First-principles data

According to GFN1-xTB (tight binding), W$_7$Ta (P2/m) (remark: without LO-TO splitting) has a top zone-centre optical mode of 258 cm^-1.
According to r²SCAN, CoRuMo$_2$ (P4/mmm) (remark: without LO-TO splitting) has a top zone-centre optical mode of 253 cm^-1.
At the SevenNet-l3i5+D3(BJ) (machine-learned potential) level, wurtzite AlAs (P63mc) (remark: without LO-TO splitting) shows a top zone-centre optical mode of 363 cm^-1. Experiment gives AlAs (zinc blende, F-43m) a highest zone-centre phonon of 363 cm⁻¹ (Raman).
According to GGA-PBEsol, GaAlO$_3$ (R32) (remark: without LO-TO splitting) has a top zone-centre optical mode of 700 cm^-1.
According to GGA-PBE, hafnium germanate (Pmmn) (remark: without LO-TO splitting) has a top zone-centre optical mode of 681 cm^-1.
According to GGA-PBEsol, Ti$_2$PbBaO$_6$ (P4mm) (cell parameters taken from SrPbTi$_2$O$_6$) (remark: without LO-TO splitting) has a top zone-centre optical mode of 774 cm^-1.
At the SevenNet-l3i5 (machine-learned potential) level, Ge$_7$C (P-43m) (remark: without LO-TO splitting) shows a top zone-centre optical mode of 504 cm^-1.
At the PET-OMat-S (machine-learned potential) level, ordered Mg$_{0.2}$Hg$_{0.2}$Cd$_{0.6}$S (R3m) (remark: without LO-TO splitting) shows a top zone-centre optical mode of 350 cm^-1.
According to GGA-PBEsol, an atomically thin sheet of ordered Sn$_{0.5}$Ge$_{0.5}$S$_{0.5}$Se$_{1.5}$ (remark: without LO-TO splitting) has a top zone-centre optical mode of 324 cm^-1.
According to SevenNet-l3i5 (machine-learned potential), Ti2TaNb2N5 (C2/m) (remark: without LO-TO splitting) has a top zone-centre optical mode of 575 cm^-1.
At the GGA-PBE level, ordered Mg$_{0.5}$Zn$_{0.5}$Se (P3m1) (+1% axial strain in the [1-100] direction) (remark: without LO-TO splitting) shows a top zone-centre optical mode of 281 cm^-1.
At the MACE-MPA-0 (machine-learned potential) level, MnCoSn2 (P2/m) (remark: without LO-TO splitting) shows a top zone-centre optical mode of 234 cm^-1.
According to Stillinger-Weber (force field), ordered CdS$_{0.6}$Se$_{0.4}$ (R3m) (under biaxial strain of +1% in the (0001) plane) (remark: without LO-TO splitting) has a top zone-centre optical mode of 366 cm^-1.
According to GGA-PBEsol, AgCuIrRu (P4mm) (remark: without LO-TO splitting) has a top zone-centre optical mode of 254 cm^-1.
At the MACE-MPA-0+D3(BJ) (machine-learned potential) level, ordered AlSe$_{0.5}$S$_{0.5}$ (P-3m1) (cell parameters taken from Ga$_2$SeS) (remark: without LO-TO splitting) shows a top zone-centre optical mode of 415 cm^-1.
According to PBE+D3(BJ), SbNbC$_2$ (R3m) (remark: without LO-TO splitting) has a top zone-centre optical mode of 695 cm^-1.